YRu3B2 in P6/mmm | isotropic Eliashberg theory in r2SCAN | r2SCAN superconducting transition temperature from isotropic Eliashberg theory: 3.4 K; vs lab value: superconducting temperature 0.71 K (from the heat capacity, on a polycrystal)
AgLiB₂ in R3m | isotropic Eliashberg theory in r2SCAN | r2SCAN superconducting transition temperature from isotropic Eliashberg theory: 20.0 K
Nb12AlGe2Te in Fm-3 | isotropic Eliashberg theory in r2SCAN | r2SCAN superconducting transition temperature from isotropic Eliashberg theory: 24.3 K
Al₂MgB₄ in Immm | isotropic Eliashberg theory in r2SCAN | r2SCAN superconducting transition temperature from isotropic Eliashberg theory: 0.0 K
ThRu2B2 in Fddd | isotropic Eliashberg theory in r2SCAN | r2SCAN superconducting transition temperature from isotropic Eliashberg theory: 0.0 K
Ba2SrCa in Fm-3m | isotropic Eliashberg theory in r2SCAN | r2SCAN superconducting transition temperature from isotropic Eliashberg theory: 0.0 K
PdLiH in P4/mmm | isotropic Eliashberg theory in r2SCAN | r2SCAN superconducting transition temperature from isotropic Eliashberg theory: 0.0 K
NaCuH3 in I4/mmm | isotropic Eliashberg theory in r2SCAN | r2SCAN superconducting transition temperature from isotropic Eliashberg theory: 4.7 K